First-principles data

Q: What does HISS give for a 2D sheet of MoW4S6Te4?
A: The calculated widest gap near the Fermi level is 1.924 eV and the calculated gap between filled and empty levels is 1.924 eV.

Task: estimate the DFT (PBEsol) result for LuRa2SbO6 in Fm-3m.
Answer: calculated widest gap near the Fermi level 3.238 eV and calculated gap between filled and empty levels 3.238 eV

Q: What does AM05 give for a neutral Cu interstitial in Pb6SnS7 in Immm (28-atom cell)?
A: The calculated widest gap near the Fermi level is 0.210 eV and the calculated gap between filled and empty levels is 0.000 eV.

Task: estimate the DFT (PBEsol) result for bismuth oxyselenide in I4/mmm.
Answer: calculated widest gap near the Fermi level 0.451 eV and calculated gap between filled and empty levels 0.451 eV

Task: estimate the DFT-LDA result for a sheet of SrS2O6.
Answer: calculated widest gap near the Fermi level 5.700 eV and calculated gap between filled and empty levels 5.700 eV

Q: What does hybrid DFT (HSE06) give for a neutral Cs vacancy in CsKO2 in C2/c (32-atom cell) (remark: doubtful: the cell's symmetry or starting geometry may have kept it from a lower structure)?
A: The calculated widest gap near the Fermi level is 2.887 eV, the calculated gap between filled and empty levels is 0.178 eV and the largest spin moment on one atom is 0.201 μB.

Q: What does hybrid DFT (HSE06) give for InGa7P8 in R3m?
A: The calculated widest gap near the Fermi level is 1.977 eV and the calculated gap between filled and empty levels is 1.977 eV.

Task: estimate the PBEsol0 result for beta-selenium dioxide.
Answer: calculated widest gap near the Fermi level 5.894 eV and calculated gap between filled and empty levels 5.894 eV

Q: What does DD-r2SCANH give for a neutral O vacancy (site 2 of 5) in BaUSi2O8 in Cmcm (24-atom cell) (remark: doubtful)?
A: The calculated widest gap near the Fermi level is 2.452 eV.

Task: estimate the DFT (r2SCAN) result for a Ge_Ga center (site 2 of 8) in ordered GaP0.625As0.375 in P3m1 (1 out of 24).
Answer: calculated widest gap near the Fermi level 0.753 eV and calculated gap between filled and empty levels 0.000 eV

Q: What does DD-r2SCANH give for ordered HfS1.5Se0.5 in P21/m?
A: The calculated widest gap near the Fermi level is 1.845 eV and the calculated gap between filled and empty levels is 1.845 eV.

Task: estimate the DFT (PBEsol) result for Cd4MgSeTe4 in Cm.
Answer: calculated widest gap near the Fermi level 0.863 eV and calculated gap between filled and empty levels 0.863 eV

Q: What does OFR2 give for chalcopyrite magnesium silicon phosphide?
A: The calculated widest gap near the Fermi level is 1.433 eV and the calculated gap between filled and empty levels is 1.433 eV.
In the lab, MgSiP2 (I-42d) shows a band gap of 2.03 eV (chalcopyrite).

Task: estimate the HSE06+D3(BJ) result for a S_Se^{0} center (site 2 of 3) in ZrHf3S5Se3 in P3m1 (simulation box of 36 atoms).
Answer: calculated widest gap near the Fermi level 0.803 eV and calculated gap between filled and empty levels 0.803 eV

Q: What does DD-r2SCANH give for a V_Cl^{0} center in BiMnCsCl6 in P312 (simulation box of 27 atoms) (remark: doubtful: the run may have ended in a false, metastable or unconverged electronic or spin state)?
A: The calculated widest gap near the Fermi level is 3.402 eV, the calculated gap between filled and empty levels is 3.402 eV and the net spin moment of the cell is 16 μB.

Q: What does hybrid DFT (HSE06) give for vanadium substituting for tin in stannite copper cadmium tin sulfide (1 out of 4)?
A: The calculated widest gap near the Fermi level is 1.142 eV, the calculated gap between filled and empty levels is 1.142 eV, the net spin moment of the cell is 1 μB and the largest spin moment on one atom is 1.243 μB.
In experiments on undoped Cu2CdSnS4 (stannite, I-42m), the band gap is 1.29 eV (direct).

Task: estimate the hybrid DFT (HSE06) result for a neutral Ge-on-Si antisite in Ge3Si2C3 in Fmm2 (64-atom cell).
Answer: calculated widest gap near the Fermi level 0.892 eV and calculated gap between filled and empty levels 0.892 eV

Q: What does HISS give for a H_i^{0} center in Hf2MgO5 in Cmc21 (simulation box of 32 atoms)?
A: The calculated widest gap near the Fermi level is 4.759 eV, the calculated gap between filled and empty levels is 1.436 eV, the net spin moment of the cell is 1 μB and the largest spin moment on one atom is 0.098 μB.

Task: estimate the DFT (r2SCAN) result for a P_O center in rhombohedral lanthanum gallate (doped with 16.7% phosphorus).
Answer: calculated widest gap near the Fermi level 1.143 eV and calculated gap between filled and empty levels 0.000 eV
Experiment gives undoped LaGaO3 (orthorhombic perovskite, Pnma) a band gap of 4.4 eV.

Q: What does hybrid DFT (HSE06) give for a Fe_Ru center in RuNiLaBaO6 in I-4 (1 out of 4) (remark: doubtful: the cell isn't fully relaxed)?
A: The calculated widest gap near the Fermi level is 1.863 eV, the calculated gap between filled and empty levels is 1.863 eV, the net spin moment of the cell is 20 μB and the largest spin moment on one atom is 3.032 μB.

Q: What does DFT (PBEsol) give for P substituting for S in Cs2PdS2 in Immm (1 in 14) (remark: doubtful)?
A: The calculated widest gap near the Fermi level is 0.660 eV.

Task: estimate the HISS result for MoK2O3S in C2/m.
Answer: calculated widest gap near the Fermi level 4.631 eV and calculated gap between filled and empty levels 4.631 eV

Q: What does r2SCAN+D3(BJ)-ATM give for a Rh_Si center in Si2CN4 in Aea2 (doped with 6.25% rhodium) (remark: doubtful)?
A: The calculated widest gap near the Fermi level is 1.670 eV.

Task: estimate the DFT (r2SCAN) result for a Ni_Ge^{0} center (site 1 of 5) in NiPt4Ti5Ge5 in Cm (simulation box of 45 atoms).
Answer: calculated widest gap near the Fermi level 0.812 eV and calculated gap between filled and empty levels 0.000 eV

Q: What does HISS give for Ruddlesden–Popper Sr3Ti2O7 in I4/mmm?
A: The calculated widest gap near the Fermi level is 4.253 eV and the calculated gap between filled and empty levels is 4.253 eV.
When it is measured, the band gap is 3.44 eV (powder, 295 K, diffuse reflectance).

Q: What does DFT (PBEsol) give for As substituting for Te (site 1 of 2) in Pb5S2Te3 in C2/m (1 in 9)?
A: The calculated widest gap near the Fermi level is 0.213 eV and the calculated gap between filled and empty levels is 0.000 eV.

Task: estimate the hybrid DFT (HSE06) result for SrBa2O3 in Immm.
Answer: calculated widest gap near the Fermi level 3.526 eV and calculated gap between filled and empty levels 3.526 eV

Task: estimate the HISS result for a K_Li center in lithium orthoniobate in I-43m (1 out of 12).
Answer: calculated widest gap near the Fermi level 6.748 eV and calculated gap between filled and empty levels 6.748 eV

Task: estimate the hybrid DFT (HSE06) result for ZnCd5Se3Te3 in P3m1.
Answer: calculated widest gap near the Fermi level 1.115 eV and calculated gap between filled and empty levels 1.115 eV

Task: estimate the DFT (r2SCAN) result for a Li_Ga center in chalcopyrite copper gallium sulfide in I-42d (1 out of 8).
Answer: calculated widest gap near the Fermi level 1.483 eV and calculated gap between filled and empty levels 0.000 eV
In the lab, undoped CuGaS2 (chalcopyrite, I-42d) shows a band gap of 2.4 eV (direct).

Q: What does DD-r2SCANH give for a V_O^{0} center (site 3 of 3) in β-nickel pyrophosphate (simulation box of 33 atoms) (remark: not the ground state)?
A: The calculated widest gap near the Fermi level is 4.800 eV, the calculated gap between filled and empty levels is 4.800 eV, the net spin moment of the cell is 12 μB and the largest spin moment on one atom is 1.816 μB.

Q: What does vdW-DF-cx give for GaCaLiF6 in P312?
A: The calculated widest gap near the Fermi level is 6.709 eV and the calculated gap between filled and empty levels is 6.709 eV.